WZ InP | PET-OMAD-S (machine-learned potential) | atomic volume 25.4 Å³ per atom [measured: InP (F-43m): volume 25.03 Å³/atom (diffraction)]
ordered Sc0.5In0.5N in P-4m2, no. 115, -1.2% [001] uniaxial strain | DFT-PBE | atomic volume 15.3 Å³ per atom
SrPb in Cmcm, no. 63 | PET-OMAD-S (machine-learned potential) | atomic volume 35.4 Å³ per atom [measured: volume 35.66 Å³/atom (diffraction)]
TaVC2 in P-6m2, no. 187 | PET-MAD-S 1.6 (machine-learned potential) | atomic volume 11.9 Å³ per atom
c-BN, -1.2% [110] uniaxial strain | non-SCC DFTB (tight binding) | atomic volume 6.3 Å³ per atom [measured: unstrained BN (F-43m): volume 5.91 Å³/atom (diffraction)]
K4CdAs2 in R-3m, no. 166 | DFT-r2SCAN | atomic volume 38.4 Å³ per atom [measured: volume 38.42 Å³/atom (diffraction)]
CsCl-type MgAg | DFT-PBEsol | atomic volume 17.7 Å³ per atom [measured: volume 16.85 Å³/atom (diffraction)]
Ta3TiC4 in P4/mmm, no. 123 | PET-OMAD-S (machine-learned potential) | atomic volume 10.7 Å³ per atom
rock-salt LaTe in Fm-3m | DFT (LDA) | atomic volume 31.8 Å³ per atom [measured: volume 33.32 Å³/atom (diffraction)]
wurtzite ZnO in P63mc, at 4 GPa | DFT-PBEsol | atomic volume 11.5 Å³ per atom [measured: ZnO (P63mc) at ambient pressure: volume 11.80 Å³/atom (diffraction)]
trigonal Mg3Bi2 | PET-OMAD-S (machine-learned potential) | atomic volume 27.6 Å³ per atom
Cd2SSe in P-4m2, -1.6% biaxial strain in the (001) plane | revTPSS | atomic volume 27.1 Å³ per atom